Calculated properties

crystal & space group & method & result & experiment \\
\hline
tetragonal Cs₂HgPdF₆ & P4/mmm, No. 123 & r2SCAN & net magnetic moment 0.00 μB per atom & - \\
cubic W₆Ni₁₆Be₇ & Fm-3m, No. 225 & r2SCAN & formation energy -0.15 eV per atom & - \\
trigonal KPdCrF₆ & P-31c, No. 163 & r²SCAN+U & formation energy -2.53 eV per atom & - \\
chalcopyrite copper aluminum selenide & I-42d, No. 122 & r2SCAN & energy to give off solid Se 1.02 eV per Se atom; mass that the first step gives off as Se 12.7 % & - \\
monoclinic U₃Sb₂As₃ & P2₁/m, No. 11 & the free ion's multiplets & free f ion's effective moment at 300 K 3.7 μB & - \\
triclinic Tl₂Hg₃S₄ & P1, No. 1 & an optimally tuned hybrid with spin-orbit coupling & calculated band gap 1.37 eV & Tl2Hg3S4 (C2/c): optical gap 2.05 eV (at an unstated temperature) \\
Tl2InReO6 & Fm-3m & r²SCAN+rVV10 & density 9.97 g/cm³; energy above competing phases 78 meV/atom; cohesive energy 4.75 eV/atom & - \\
GdMg6 & R-3m & PBE & formation energy -0.02 eV per atom & - \\